Computed values

zirconium mercury sulfide ZrHgS₂ (space group C2/c), (100) surface plane, film thickness 15.5 Å
functional: GGA-PBEsol
surface energy σ: 0.32 J m-2

Sb₆S₃Se₂Te₄ (space group Cm), nanosheet, 1L nanosheet
functional: vdW-DF3-opt1
remark: doubtful
conduction band minimum below the vacuum level: 4.61 eV

Ga₅AlPSb₅ (space group P1), substitutional As on the Sb site (site 5 of 5), substituted fraction x = 1/10
functional: MS1
remark: doubtful: it includes the strain energy of another functional's geometry
energy of substitution: -0.60 eV

intermetallic V₂MoMn, (110) surface slab, thickness ≈ 8 Å, Co substituted for the outermost Mn
functional: optB86b-vdW
WF: 4.79 eV

CuInTe2 (space group I-42d), Li substituting for In, 1 in 8
functional: HSE
calculated largest energy gap near the Fermi level: 1.040 eV
calculated E_gap (HOMO-LUMO): 0.000 eV
lab value: undoped CuInTe2 (I-42d): band gap 0.95 eV

Mg2Ru2P (space group P4/mbm), (100) surface, 12.0 Å film
functional: r²SCAN
N(E) within ~0.2 eV of E_F: 0.368 states/eV per atom

alpha′-CoFe, substitutional Cd on the Co site, substituted fraction x = 1/16
functional: BEEF-vdW
N(E) within ~0.4 eV of E_F: 0.848 states/eV per atom
spin polarisation of the electronic states near the Fermi level: -64.97 %
net spin magnetization integrated over the cell: 70.24 μ_B
maximum spin magnetic moment on a single atom: 2.791 μ_B

GaBPSb (space group P3m1), neutral Sb-on-B antisite, supercell of 36 atoms
functional: HSE
calculated largest energy gap near the Fermi level: 0.367 eV
calculated E_gap (HOMO-LUMO): 0.142 eV

barium strontium silicide BaSrSi (space group Pnma), neutral Sr-on-Ba antisite, supercell of 24 atoms
functional: HSEsol
calculated largest energy gap near the Fermi level: 0.361 eV
calculated E_gap (HOMO-LUMO): 0.361 eV

intermetallic Pd₃Au₄Cu (010) (space group C2/m), film thickness 4.0 Å
functional: r²SCAN
N(E) within ~0.2 eV of E_F: 0.594 states/eV per atom

intermetallic Sr₄ZnIn₃ (110) (space group P4/mmm), film thickness 13.9 Å
functional: HSE
N(E) within ~0.2 eV of E_F: 0.626 states/eV per atom

HfZrGe2As2 (space group P4mm), neutral As vacancy (9-fold site), 24-atom cell
functional: SCAN+rVV10
N(E) within ~0.4 eV of E_F: 0.363 states/eV per atom